SrCaGe [Pnma], (001) surface, 4.6 Å film / PBEsol+D3(BJ) (remark: doubtful: it includes the strain energy of another functional's geometry) / surface energy σ 0.9 J m-2
ordered Mg$_{0.25}$Zn$_{0.75}$S [P3m1], (11$\bar{2}$0) slab, d$_{slab}$ = 9.6 Å / DFT (PBEsol) / E$_{vac}$ − E$_{VBM}$ 6.1 eV
wurtzite CdO [P6$_{3}$mc], point defect Y$_{\mathrm{Cd}}$, -1% biaxial strain in the (0001) plane, 1/18 doping / DFT (PBEsol) / a-axis length 3.601 Å / cell length c 5.806 Å / average bond length at the dopant site (4 nearest neighbors) 2.141 Å / relative change in volume per atom 0.433 %
BaSrZrTiO6 [F-43m] / DFT (PBE) / transverse acoustic velocity v$_{T}$ in polycrystalline form 4.124 km/s / Θ$_{D}$ (elastic) 568.0 K
AlMo$_{3}$ [Immm], (010) slab, d$_{slab}$ = 6.6 Å / r2SCAN meta-GGA / near-Fermi-level density of states (DOS, window half-width ≈ 0.2 eV) 0.791 states/eV per atom
cubic ScN, (001) slab, d$_{slab}$ = 15.8 Å / DFT (PBE) / avg. NN distance r$_{NN}$ 2.223 Å / height difference between the highest and lowest nuclei in the film 13.46 Å / shortest interatomic contact 2.185 Å
ordered Hf$_{0.5}$Zr$_{0.5}$O$_{2}$ [I$\bar{4}$m2], (100) slab, d$_{slab}$ = 6.0 Å / DFT (PBEsol) / E$_{vac}$ − E$_{VBM}$ 6.5 eV
Cu$_{2}$NiCo [Cm], point defect Pt$_{\mathrm{Ni}}$ (next to 4 Co, 6 Cu and 2 Ni), 25% Pt doping / AM05 / near-Fermi-level density of states (DOS, window half-width ≈ 0.4 eV) 1.025 states/eV per atom / spin polarization near E$_{F}$ -60.97 % / total spin moment m$_{s}$ of the cell 7.918 Bohr magnetons / highest spin magnetic moment among all atomic sites 1.688 Bohr magnetons
delta′-NbN / CHGNet 0.3.0 (machine-learned potential) / volume 11 A^3/atom [expt.: volume 10.55 Å³/atom (diffraction)]
TaAlO$_{4}$ [Cmc2$_{1}$] / DFT (PBEsol) / volume 12 A^3/atom [expt.: TaAlO4 (C2/m): volume 11.73 Å³/atom (diffraction)]
PtCoSi$_{4}$ [C2/m] / DFT (PBE) / a-axis length 6.757 Å / cell parameter along the b axis 3.912 Å / cell length c 6.945 Å / crystallographic density D$_{x}$ 7.001 g cm⁻³ / avg. NN distance r$_{NN}$ 2.340 Å / average distance from Pt to its 8 nearest neighbors 2.497 Å
beta-AlNi, (110) slab, d$_{slab}$ = 12.1 Å / DFT (PBEsol) / workfunction 4.8 eV [expt.: work function 4.81 eV (CsCl structure (B2), (110) face, photoemission low-energy cutoff)]
WNbSi$_{4}$, (100)-oriented film, ~8 Å thick ({001} of the parent tetragonal lattice) / DFT (PBEsol) / near-Fermi-level density of states (DOS, window half-width ≈ 0.2 eV) 0.577 states/eV per atom
Bi2Te3 [R-3m], sheet, 3 layers / PBE+D3(BJ) / E$_{vac}$ − E$_{VBM}$ 4.9 eV [expt.: Bi2Te3 (R-3m): ionisation energy 5.3 eV (photoemission threshold)]
KAsF6 [R-3], (11-20) surface, 3.7 Å film / r2SCAN meta-GGA / CBM depth below vacuum 3.1 eV
Ga2AlPAs2 [P3m1], (11-20) surface, 7.9 Å film / HSE06@PBE / computed electronic band gap 1.7 eV
YKS$_{2}$ [R$\bar{3}$m], (11$\bar{2}$0) slab, d$_{slab}$ = 10.1 Å / r2SCAN meta-GGA / CBM depth below vacuum 2.2 eV
Sn$_{2}$Mg$_{2}$As$_{3}$ [R3m] / PET-OMAD-S (machine-learned potential) / single-crystal elastic constant C44 15.42 GPa
Hf3Ti2Ga3 [P63/mcm], neutral Ti vacancy, 32-atom cell, from the pure elements / r2SCAN meta-GGA (remark: doubtful: it includes the strain energy of another functional's geometry) / energy of formation 2.8 eV
NiCaGeH [P4/nmm], (100) slab, d$_{slab}$ = 3.9 Å / DFT (PBE) (remark: doubtful: it includes the strain energy of another functional's geometry) / surface energy σ 0.9 J m-2
SnHfS$_{3}$Se [Cm], freestanding sheet, 2-layer slab / PBE+D3(BJ) / avg. NN distance r$_{NN}$ 2.573 Å / separation of the outermost nuclei along the surface normal 9.011 Å / average spacing between neighboring layers 5.906 Å
Sn$_{2}$Cu$_{3}$Ni$_{3}$ [Pmm2], point defect Ag$_{\mathrm{Cu}}$ (site 2 of 2), 1 out of 12 / DFT (PBEsol) / a-axis length 4.285 Å / cell parameter along the b axis 5.388 Å / cell length c 4.575 Å / average bond length at the dopant site (12 nearest neighbors) 2.717 Å / relative change in volume per atom 1.454 %
D019 SnNi$_{3}$ / r2SCAN meta-GGA / near-Fermi-level density of states (DOS, window half-width ≈ 0.4 eV) 0.719 states/eV per atom
CoMoSi [F$\bar{4}$3m], (110) slab, d$_{slab}$ = 5.8 Å / RPBE (remark: doubtful: it includes the strain energy of another functional's geometry) / surface energy σ 1.9 J m-2